At the r2SCAN+D3(BJ) level, HfS3 in P21/m (+4.5% uniaxial strain along [010]) (remark: without LO-TO splitting) shows a highest zone-center phonon frequency of 535 cm-1. When unstrained HfS3 (P21/m) is measured, the highest zone-centre phonon is 525 cm⁻¹ (Bu diatomic S-S stretch, infrared transmission).
According to r2SCAN meta-GGA, AlSb in P63/mmc (remark: without LO-TO splitting) has a highest zone-center phonon frequency of 297 cm-1. In experiments on AlSb (F-43m), the highest zone-centre phonon is 319 cm⁻¹ (infrared reststrahlen reflectivity).
At the HSE06 hybrid DFT level, LiNbO3-type MgTiO3 in R3c (remark: without LO-TO splitting) shows a highest zone-center phonon frequency of 815 cm-1. Measurements on MgTiO3 (R-3) find a highest zone-centre phonon of 714 cm⁻¹ (powder, 293 K, Raman spectroscopy).
At the r2SCAN meta-GGA level, W3Mn in Cmmm (remark: without LO-TO splitting) shows a highest zone-center phonon frequency of 252 cm-1.
At the PET-MAD-S 1.6+D3(BJ) (machine-learned potential) level, AgYCaSe₃ in Cmcm, no. 63 (remark: without LO-TO splitting) shows a highest zone-center phonon frequency of 208 cm-1.
According to DFT (PBEsol), FeLaBa₂O₆ in Fm-3m, no. 225 (remark: not the ground state; without LO-TO splitting) has a highest zone-center phonon frequency of 717 cm-1.
At the GFN1-xTB (tight binding) level, TiSi₃C₄ in P3m1, no. 156 (remark: without LO-TO splitting) shows a highest zone-center phonon frequency of 790 cm-1.
At the DFT (PBEsol) level, Hg₂Cd₅S₆Se in Imm2, no. 44 (+1% [100] uniaxial strain) (remark: without LO-TO splitting) shows a highest zone-center phonon frequency of 280 cm-1.